Simulation summary

1. Ca2Ag (I4/mcm): vdW-DF3-opt1 electronic DOS in a window of about ±0.2 eV centered on the Fermi energy 0.780 states/eV per atom
2. Cu2InGaSe2Te2 (C2), (001) plane strained biaxially by +3%, remaining dimensions unchanged: r2SCAN mean nearest-neighbour (NN) spacing 2.546 Å, shortest Se–neighbor distance in the first coordination shell 2.469 Å, longest Se–neighbour distance in the first coordination sphere 2.681 Å
3. YNiAl (P-62m): r2SCAN ΔH_f -0.6 eV/atom
4. InAl3Sb4 (Cm): AM05 (remark: doubtful: it includes the strain energy of another functional's geometry) ΔH_f -0.1 eV/atom
5. Ni2AuIn (P4/mmm): vdW-DF3-opt2 lowest optical-branch frequency at the BZ center (negative for an imaginary mode) 95.22 cm^-1
6. FePt2Hg (P4/mmm), on the lattice of FePt2Zn: PBEsol (remark: without LO-TO splitting) highest optical phonon frequency at Γ 316 cm^-1
7. AgAu2TeSe3I (Cm), ε_[001] = -1.5%, uniaxial: PET-OMAD-S (machine-learned potential) lowest optical-branch frequency at the BZ center (negative for an imaginary mode) 13.36 cm^-1
8. D03 Fe3Ga (Fm-3m): r²SCAN+rVV10 net magnetic moment μ 1.9 μB/atom
9. zinc indium selenide (R3m): HSEsol calculated minimum direct energy gap 0.695 eV [measured: ZnIn2Se4 (alloy, I-42m): smallest direct gap = 1.82 eV]
10. SiBr2Cl (C2/m): rVV10 mean atomic volume 31 Å³/atom
11. Cs4ZnP2 (R-3m), (0001) plane strained biaxially by +1.6%, remaining dimensions unchanged: PBEsol+D3(BJ) calculated band gap E_g 0.7 eV
12. PdIn3 (Cmcm): PET-OMat-S (machine-learned potential) B_0 40 GPa
13. Pt2Cu (I4/mmm): r2SCAN phonon-limited basal-plane resistivity at room temperature 10.05 μΩ cm, c-axis resistivity due to electron-phonon scattering at room temperature 12.08 μΩ cm, electron-phonon interaction constant lambda 0.390, electronic mean free path ℓ at room temperature 7.641 nm
14. CsRbTe (P4/nmm): r2SCAN lowest optical-branch frequency at the BZ center (negative for an imaginary mode) 40.53 cm^-1, ⟨ε_∞⟩ 3.258, long-wavelength index of refraction (isotropic average) 1.805, double refraction (n_e − n_o) 0.003
15. NbS2Cl2 (C2/m): rVV10 ΔH_f -1.2 eV/atom
16. RbTlIn2Cl4 (P2/m), (010)-plane biaxial strain: +3.6%: r2SCAN E_strain 6.530 meV atom⁻¹, average of the two in-plane principal stresses (tension taken as positive) 0.837 GPa